Computed values

Crystal  Symmetry  System  Method  Volume [Å^3/atom]  experiment
HfRuRhIn  F-43m  -  GGA-PBEsol  16.2  -
YGaAl2N4  Pmm2  +1.2% uniaxial strain along [010]  r²SCAN  12.3  -
MoPt2-type CrNi2  -  -  r2SCAN-L  10.7  -
AlSn3Cu2  Fmm2  -  r2SCAN+SOC  19.1  -
Hf3P4  I-43d  -  r²SCAN  17.1  -
SrPt5  P6/mmm  -  SCAN  18.0  volume 18.35 Å³/atom (diffraction)
NaS (sodium disulfide)  R3m  -  PET-MAD-S 1.6+D3(BJ) (machine-learned potential)  21.6  NaS (R-3m): volume 26.23 Å³/atom (diffraction)
HfSn2S6  P-3m1  -  rev-vdW-DF2  22.9  -